{"formula": "SrY₂NiO₅", "sg": "P2₁2₁2₁", "xc": "r²SCAN+U", "atomic volume [Å^3/atom]": 13.2}
{"formula": "SnMoN", "sg": "P4/nmm", "xc": "r²SCAN+rVV10", "atomic volume [Å^3/atom]": 15.5}
{"formula": "GeBi₂Po₂Te₂", "sg": "R3̄m", "xc": "r²SCAN+D4", "atomic volume [Å^3/atom]": 33.9}
{"formula": "Hf₅FePd₁₄", "sg": "P4/m", "xc": "DFT (r2SCAN)", "atomic volume [Å^3/atom]": 15.7}
{"formula": "CuFeSc2O5", "sg": "P-6m2", "xc": "r²SCANh", "atomic volume [Å^3/atom]": 11.9}
{"formula": "YCu₅S₄", "sg": "C2/m", "xc": "r²SCAN+rVV10", "atomic volume [Å^3/atom]": 16.2}
{"formula": "NiSc2Se5", "sg": "Cm", "xc": "r²SCAN+rVV10", "atomic volume [Å^3/atom]": 21.4}
{"formula": "Ca₇Ni₁₃", "sg": "Pmna", "xc": "DFT (r2SCAN)", "atomic volume [Å^3/atom]": 15.7}
{"formula": "GaRuO₃", "sg": "P3̄m1", "xc": "DFT (r2SCAN)", "atomic volume [Å^3/atom]": 10.6}
{"formula": "Ca₄Nd₄Cu₃Al₂O₁₆", "sg": "Cmcm", "xc": "DFT (r2SCAN)", "atomic volume [Å^3/atom]": 12.0}
{"formula": "SiSb4", "sg": "P21/m", "xc": "r²SCAN+rVV10", "atomic volume [Å^3/atom]": 28.5}
{"formula": "HoPdAs", "sg": "Pnma", "xc": "DFT (r2SCAN)", "atomic volume [Å^3/atom]": 18.9}
{"formula": "NiAlAsSe", "sg": "P3m1", "xc": "r²SCAN+rVV10", "atomic volume [Å^3/atom]": 18.3}
{"formula": "VPdCuP₂", "sg": "Pmn2₁", "xc": "r²SCAN+rVV10", "atomic volume [Å^3/atom]": 13.6}
{"formula": "ZnAl2SiO6", "sg": "Aem2", "xc": "DFT (r2SCAN)", "atomic volume [Å^3/atom]": 9.4}
{"formula": "LiCoGe", "sg": "P4/nmm", "xc": "DFT (r2SCAN)", "atomic volume [Å^3/atom]": 14.6}
{"formula": "CaSn(CO₃)₂", "sg": "P2₁/c", "xc": "r²SCAN+rVV10", "atomic volume [Å^3/atom]": 12.3}
{"formula": "LaRuSiO5", "sg": "P21", "case": "no spin", "xc": "DFT (r2SCAN)", "atomic volume [Å^3/atom]": 12.0}
{"formula": "NiMoO₃", "sg": "P1", "xc": "r²SCAN+U", "atomic volume [Å^3/atom]": 11.2}
{"formula": "Y₂MoO₆", "sg": "P4̄2₁m", "xc": "r²SCAN+rVV10", "atomic volume [Å^3/atom]": 12.9, "lab value": "Y2MoO6 (C2/c): volume 12.70 Å³/atom (diffraction)"}
{"formula": "ScCrTaO7", "sg": "C2/c", "xc": "r²SCAN+rVV10", "atomic volume [Å^3/atom]": 12.9}
{"formula": "Ni₂SiO₅", "sg": "P1̄", "xc": "r²SCAN+U", "atomic volume [Å^3/atom]": 10.4}
{"formula": "Ba3ScRhBi4", "sg": "I212121", "xc": "DFT (r2SCAN)", "atomic volume [Å^3/atom]": 36.7}
{"formula": "GaSi₃N₅", "sg": "Cm", "xc": "DFT (r2SCAN)", "atomic volume [Å^3/atom]": 10.4}
{"formula": "YSc2Ge", "sg": "P21/m", "xc": "DFT (r2SCAN)", "atomic volume [Å^3/atom]": 23.8}
{"formula": "OsSb2O6", "sg": "P-1", "xc": "DFT (r2SCAN)", "atomic volume [Å^3/atom]": 12.6}
{"formula": "Sn3MoO6", "sg": "P21/c", "xc": "DFT (r2SCAN)", "atomic volume [Å^3/atom]": 15.0}
{"formula": "MgZnGaNbO6", "sg": "R3", "xc": "DFT (PBEsol)", "atomic volume [Å^3/atom]": 10.4}
{"formula": "Sc₂NbO₅", "sg": "P1̄", "xc": "DFT (r2SCAN)", "atomic volume [Å^3/atom]": 11.4}
{"formula": "PdC", "sg": "R3̄m", "xc": "r²SCAN+rVV10", "atomic volume [Å^3/atom]": 10.4}
{"formula": "Co₃TaO₆", "sg": "R3", "xc": "r²SCAN+U", "atomic volume [Å^3/atom]": 10.3}
{"formula": "Mo₄Co₃Si₅", "sg": "Amm2", "xc": "DFT (r2SCAN)", "atomic volume [Å^3/atom]": 12.2}